crystal; space group; system; method; result; experiment
Cd₄MnTe₅; #82; -; DFT-PBEsol; "cell parameter a 10.17 Å; c-axis length 6.434 Å"; -
Ta2O5; Pmmn; -; DFT-PBE; "cell parameter a 3.871 Å; b 13.13 Å; c-axis length 3.898 Å; volumetric mass density 7.411 g/cm³; ⟨dNN⟩ 1.930 Å; separation of the closest pair of atoms 1.897 Å"; Ta2O5 (phase not stated): density = 8.2 g/cm³ (printed as specific gravity)
ZnCdGeSiO₆; #146; Cu replacing Cd, 1 in 4; DFT-r2SCAN; "cell parameter a 4.931 Å; c-axis length 14.27 Å; doped-site bond distance d_avg, averaged over the 6 nearest neighbours 2.211 Å; relative change in volume per atom -1.953 %"; -
Ba₂SrTi₃O₉; #6; -; DFT-r2SCAN; "cell parameter a 5.663 Å; b 3.956 Å; c-axis length 8.921 Å"; -
InGaAs2; Cm; Ge substituting for Ga (site 2 of 2), 12.5% Ge; DFT-PBEsol; "cell parameter a 13.80 Å; b 4.176 Å; c-axis length 7.236 Å; doped-site bond distance d_avg, averaged over the 4 nearest neighbours 2.511 Å; relative change in volume per atom 0.915 %"; -
KFeSe₂; #15; Mg replacing Fe, 1 in 8; DFT-PBEsol; "cell parameter a 7.190 Å; b 11.39 Å; c-axis length 5.560 Å; doped-site bond distance d_avg, averaged over the 4 nearest neighbours 2.528 Å; relative change in volume per atom 2.322 %"; -
GaAlP2; P3m1; Mg substituting for Al (site 2 of 3), 1 in 9; DFT-r2SCAN; "cell parameter a 3.879 Å; c-axis length 18.96 Å; doped-site bond distance d_avg, averaged over the 4 nearest neighbours 2.492 Å; relative change in volume per atom 0.895 %"; -
WP2; C2/m; -; DFT-r2SCAN; "cell parameter a 8.485 Å; b 3.189 Å; c-axis length 7.474 Å"; a = 8.49, b = 3.162, c = 7.456 Å (alpha, monoclinic OsGe2-type, single crystal, single-crystal X-ray diffraction, on the paper's own axes)
InBP₂; #160; -; DFT (LDA); "cell parameter a 3.598 Å; c-axis length 18.66 Å; volumetric mass density 4.467 g/cm³; ⟨dNN⟩ 2.103 Å; separation of the closest pair of atoms 1.922 Å"; -
Hg₄TeS₃; #215; Cl replacing Te, 1 in 4; DFT-r2SCAN; "cell parameter a 6.087 Å; doped-site bond distance d_avg, averaged over the 4 nearest neighbours 2.875 Å; relative change in volume per atom -0.275 %"; -
VPtSi; #216; -; DFT-r2SCAN; cell parameter a 5.794 Å; -
TaAs₂; #12; Ge replacing As (6-fold site), 12.5% Ge; DFT-PBEsol; "cell parameter a 9.358 Å; b 3.324 Å; c-axis length 7.799 Å; doped-site bond distance d_avg, averaged over the 6 nearest neighbours 2.686 Å; relative change in volume per atom -0.124 %"; -
hexagonal Fe₂P; -; -; DFT-PBE; "cell parameter a 5.801 Å; c-axis length 3.430 Å"; a = 5.865, c = 3.456 Å (Fe2P type)
Ta₂Nb₃TiC₆; #6; -; DFT-r2SCAN; "cell parameter a 5.452 Å; b 3.152 Å; c-axis length 7.715 Å; conventional unit cell angle β 90.03 °"; -
Si; -; Bi at a substitutional site, 1 in 54; DFT-r2SCAN; "cell parameter a 5.462 Å; doped-site bond distance d_avg, averaged over the 4 nearest neighbours 2.616 Å; relative change in volume per atom 1.256 %"; -
L11 PtPd; #166; Cu replacing Pt, 1 in 16; DFT-PBE; "cell parameter a 2.782 Å; c-axis length 13.70 Å; doped-site bond distance d_avg, averaged over the 12 nearest neighbours 2.756 Å; relative change in volume per atom -0.601 %"; -
Cu₂InAlO₄; #164; Zn replacing Al, 1 in 4; DFT-PBE; "cell parameter a 3.145 Å; c-axis length 11.59 Å; doped-site bond distance d_avg, averaged over the 6 nearest neighbours 2.166 Å; relative change in volume per atom 2.203 %"; -
AgNbO₃; #148; -; DFT-PBE; "cell parameter a 5.390 Å; c-axis length 16.60 Å; volumetric mass density 5.936 g/cm³; ⟨dNN⟩ 2.014 Å; mean nearest-neighbour (NN) distance of silver for a coordination number of 6 2.531 Å"; AgNbO3 (perovskite type): density = 6.782 g/cm³ (X-ray cell volume)
IrSb₃; #204; Pb replacing Sb, 1 in 24; DFT-r2SCAN; "cell parameter a 9.346 Å; doped-site bond distance d_avg, averaged over the 4 nearest neighbours 2.850 Å; relative change in volume per atom 0.611 %"; -
In₅GaN₆; #157; Pb replacing In (site 2 of 2), 1 in 15; DFT-r2SCAN; "cell parameter a 6.063 Å; c-axis length 5.650 Å; doped-site bond distance d_avg, averaged over the 4 nearest neighbours 2.269 Å; relative change in volume per atom 1.277 %"; -
Mo; -; Ta at a substitutional site, 1 in 32; DFT-PBE; "cell parameter a 3.166 Å; doped-site bond distance d_avg, averaged over the 8 nearest neighbours 2.764 Å; relative change in volume per atom 0.416 %"; -
W₂SSe₃; #156; Br replacing Se (site 1 of 3), 1 in 12; PBE+D3(BJ); cell parameter a 3.238 Å; -
In₄Sb₃P; #215; Sn replacing In, 1 in 16; DFT-PBE; "cell parameter a 6.482 Å; doped-site bond distance d_avg, averaged over the 4 nearest neighbours 2.834 Å; relative change in volume per atom 0.749 %"; -
Ti₃TaSi₈; #8; -; DFT-PBEsol; "cell parameter a 7.036 Å; b 7.148 Å; c-axis length 6.947 Å"; -
GeSiN₂O; #8; S replacing N (next to 2 Ge and 1 Si), 1 in 12; DFT-PBE; "cell parameter a 5.649 Å; b 9.376 Å; c-axis length 5.079 Å; doped-site bond distance d_avg, averaged over the 3 nearest neighbours 2.278 Å; relative change in volume per atom 2.526 %"; -
MnPd₂; #62; Ti replacing Mn, 1 in 8; DFT-PBEsol; "cell parameter a 5.406 Å; b 3.928 Å; c-axis length 8.068 Å; doped-site bond distance d_avg, averaged over the 12 nearest neighbours 2.724 Å; relative change in volume per atom 0.461 %"; -
Nb₃AlCN₃; #25; P replacing C, 1 in 4; DFT-r2SCAN; "cell parameter a 3.076 Å; b 4.426 Å; c-axis length 6.324 Å; doped-site bond distance d_avg, averaged over the 6 nearest neighbours 2.401 Å; relative change in volume per atom 3.579 %"; -
Li; #229; -; DFT-PBEsol; "cell parameter a 3.428 Å; volumetric mass density 0.572 g/cm³; ⟨dNN⟩ 2.969 Å; mean nearest-neighbour (NN) distance of lithium for a coordination number of 8 2.969 Å"; a = 3.509 Å (bcc, 293 K), density = 0.5326 g/cm³ (single crystal, 298 K)
BaCaAl₈; #65; K replacing Ba, 1 in 4; DFT-PBE; "cell parameter a 6.278 Å; b 11.36 Å; c-axis length 6.277 Å; doped-site bond distance d_avg, averaged over the 16 nearest neighbours 3.493 Å; relative change in volume per atom -0.524 %"; -
LuRuB₄; #55; C replacing B (site 1 of 4), 6.25% C; DFT-r2SCAN; "cell parameter a 5.866 Å; b 11.31 Å; c-axis length 3.515 Å; doped-site bond distance d_avg, averaged over the 3 nearest neighbours 1.740 Å; relative change in volume per atom -0.760 %"; -
Ti₂TaNbRu₄; #166; -; DFT-r2SCAN; "cell parameter a 4.405 Å; c-axis length 21.62 Å"; -
In₃AlN₄; #156; -; DFT-PBEsol; "cell parameter a 3.425 Å; c-axis length 11.19 Å"; -